Simulation summary

When orthorhombic Ca2In [Pnma, orthorhombic] is calculated with r²SCAN, the V/N is 32.1 Å³ per atom. Experiment gives it a volume of 32.53 Å³/atom (diffraction).
When tetragonal AgCu2AsTe4 [I-42m, tetragonal] is calculated with r²SCAN, the V/N is 28.0 Å³ per atom.
When orthorhombic XeCl2 [Ibam, orthorhombic] is calculated with r²SCAN+D3, the V/N is 39.8 Å³ per atom.
We ran r²SCAN+rVV10 on cubic AgI [F-43m, cubic] and found that its V/N is 34.8 Å³ per atom. Measurements on it find a volume of 34.31 Å³/atom (diffraction).
We ran r²SCAN on orthorhombic SrCdS2 [Pnma, orthorhombic] and found that its V/N is 24.5 Å³ per atom.
We ran r²SCAN+rVV10 on K3BaSbTe [Pmmn] and found that its V/N is 37.6 Å³ per atom.
We ran r²SCAN on hexagonal NaSiAs [P6_3mc, hexagonal] and found that its V/N is 22.5 Å³ per atom.
We ran r²SCAN on Sr2C7P [P-1] and found that its V/N is 15.6 Å³ per atom.